Computed values

SnHgAg2Se4 [Pmn21], point defect Au_Hg, substitution level 1/4
functional: GGA-PBEsol
calculated gap between filled and empty levels: 0.000 eV

4Hb-TaS2, atomically thin sheet, 2-layer
functional: r²SCAN
remark: doubtful
work function: 6.07 eV
observed: TaS2 (P-3m1): work function = 5.2 eV

GaNaAs [C2/m], (001) facet, slab thickness = 7.1 Å
functional: r²SCAN
surface energy: 0.24 J/m²

Ga3BNAs3 [Cm]
functional: r2SCAN+rVV10
density of states within about 0.2 eV of the Fermi level: 0.057 states/eV per atom